First-principles data

SrSi6 (P4/mmm) was studied in rMS-RPBEl, where its volume equals 19.7 Å3/atom.
Within MACE-MPA-0 (machine-learned potential), Cu5Pd4 (I4/mmm) is found to have a volume of 13.7 Å3/atom.
Within PET-OMat-S (machine-learned potential), TiWCo9Cu (R3m) (-0.75% uniaxial strain along [1-100]) is found to have a volume of 11.5 Å3/atom.
Within PET-OMat-S (machine-learned potential), La3GdIn4 (P4/mmm) is found to have a volume of 30.2 Å3/atom.
Rn (Im-3m) (under 3 GPa pressure) was studied in LDA+SOC, where its volume equals 44.7 Å3/atom.
PtPd2Yb (P4/mmm) was studied in DFT-r2SCAN (remark: doubtful), where its volume equals 16.9 Å3/atom.
Within PET-OMat-S (machine-learned potential), Ni2Al3 (I4/mmm) (-1.2% uniaxial strain along [100]) is found to have a volume of 12.8 Å3/atom.
Within mBEEF, Zn2SiTe4 (I-42m) is found to have a volume of 31.5 Å3/atom.
Within DFT-PBEsol, Cd2Hg2S3Se (Pm) (-2.25% biaxial strain in the (010) plane) is found to have a volume of 25.4 Å3/atom.
C22H17N (C2) (at 3 GPa) was studied in r²SCAN+D3(BJ), where its volume equals 8.1 Å3/atom. When C22H17N (C2) at ambient pressure is measured, the volume is 9.67 Å³/atom (133 K, diffraction).
Within DFT-PBEsol, Nb3HfO8 (R-3m) ((0001) biaxial strain, ε = +1%) is found to have a volume of 10.3 Å3/atom.
C3H3BrN2O3 (P21/m) was studied in r²SCAN+D3(BJ), where its volume equals 11.7 Å3/atom.
Within DFT-PBEsol, CdCu2GeS2Te2 (Fmm2) (under uniaxial strain of +1.5% in the [001] direction) is found to have a volume of 23.5 Å3/atom.
Within DFT-r2SCAN, Y5P4S (Immm) is found to have a volume of 22.6 Å3/atom.
Within DFT-r2SCAN, V5Se4 (I4/m) is found to have a volume of 15.9 Å3/atom.
Bi4Ti4Cd3Mg (Amm2) was studied in PET-OMat-S (machine-learned potential), where its volume equals 23.5 Å3/atom.
HgLaSbS (R-3m) ((0001) biaxial strain, ε = -1.2%) was studied in PET-OMat-S+D3(BJ) (machine-learned potential), where its volume equals 27.7 Å3/atom.
SrBa3Ge2O6 (P-3m1) was studied in r²SCAN+rVV10, where its volume equals 18.3 Å3/atom.
AlMnSi (Pnma) was studied in r²SCAN+rVV10, where its volume equals 11.8 Å3/atom.
PbTl2HgBr4 (C2/m) was studied in DFT-r2SCAN, where its volume equals 34.5 Å3/atom.
Within DFT-r2SCAN, Y3ScO6 (R-3) (+0.75% biaxial strain in the (10-10) plane) is found to have a volume of 14.3 Å3/atom.
Within DFT-PBEsol, Sn2BiScBa2O9 (Cmmm) is found to have a volume of 13.7 Å3/atom.
Within DFT-r2SCAN, HfAg3NaTe4 (P-43m) is found to have a volume of 32.5 Å3/atom.
cubic Laves phase Rh2Eu ((001) biaxial strain, ε = -3.6%) was studied in BEEF-vdW, where its volume equals 18.4 Å3/atom. Measurements on unstrained Rh2Eu (Fd-3m) find a volume of 17.73 Å³/atom (diffraction).
Within SevenNet-l3i5 (machine-learned potential), InAlNi2Ta2 (P-4m2) is found to have a volume of 16.8 Å3/atom.
MoCrO6 (P4/mmm) was studied in DFT-r2SCAN, where its volume equals 12.7 Å3/atom.
FeCrV2 (Fm-3m) was studied in DFT-PBEsol, where its volume equals 11.6 Å3/atom.
Cu2Ag2EuBaGe4 (C222) (under uniaxial strain of +2% in the [001] direction) was studied in DFT-r2SCAN, where its volume equals 20.6 Å3/atom.
Within DFT-PBEsol, CoRu3TaTi3 (P4mm) is found to have a volume of 14.1 Å3/atom.
Within SevenNet-0 (machine-learned potential), SnSc3 (Pm-3m) is found to have a volume of 23.0 Å3/atom.
NbW5Ta (Fmm2) was studied in GAM, where its volume equals 16.4 Å3/atom.
Within PET-OMat-S (machine-learned potential), Cu6Pd2AuPt3 (I4mm) ((100) biaxial strain, ε = +3%) is found to have a volume of 14.2 Å3/atom.